DFT results

At the LDA level, hexagonal TaPbSe2 (space group P-6m2) (-2% strain applied along the [11-20] axis) shows a volume of 22.9 Å³/atom. In experiments on unstrained TaPbSe2 (P-6m2), the volume is 23.96 Å³/atom (diffraction).
At the optB86b-vdW level, cubic TiN (space group Fm-3m) (with the lattice vectors of ZrN) shows a density of states at the Fermi level of 0.610 states/eV per atom and a mean Fermi velocity of 5.285 10⁵ m/s.
According to PET-OMAD-S (machine-learned potential), trigonal SnSi3 (space group P3m1) (+1.6% strain applied along the [11-20] axis) has a volume of 23.4 Å³/atom.
At the GGA-PBEsol level, a free-standing 2D crystal of MnBiSbSe4 shows a net moment of 0.71 μB/atom.
At the GGA-PBE level, rhombohedral CdSnO3 (space group R32) shows a lowest optical phonon at the zone centre (negative if imaginary) of 73.99 cm⁻¹.
According to GGA-PBEsol, hexagonal Ba2Mn2As2O (space group P63/mmc) (remark: not the ground state) has a lowest optical phonon at the zone centre (negative if imaginary) of 41.78 cm⁻¹.
According to LDA, tetragonal CaPbTi2O6 (space group P4mm) (-2.4% strain applied along the [110] axis) has a volume of 11.6 Å³/atom.
According to r²SCAN, monoclinic Al4PN3 (space group Cm) has a mean distance from the P site to its 4 nearest neighbours of 2.204 Å.
At the SevenNet-l3i5 (machine-learned potential) level, trigonal TlAl2 (space group P-3m1) (remark: doubtful: it relaxed to a cell whose proportions differ from the given one's by over 8%) shows a volume of 21.6 Å³/atom.
At the GGA-PBE level, rhombohedral CuAlO2 (space group R3m) shows a density of 4.425 g/cm³, a mean distance to the nearest neighbour of 1.837 Å, a lattice constant a of 3.128 Å, a lattice constant c of 16.28 Å and a mean distance from the Al site to its 4 nearest neighbours of 1.838 Å. In the lab, CuAlO2 (rhombohedral, R-3m) shows a density of 5.104 g/cm³ (X-ray).
According to GGA-PBEsol, rhombohedral ScBi2AlO6 (space group R3) has a mean electron mass of 0.57 m_e.
At the AM05 level, zinc-blende SiGe shows a calculated smallest direct gap of 1.578 eV.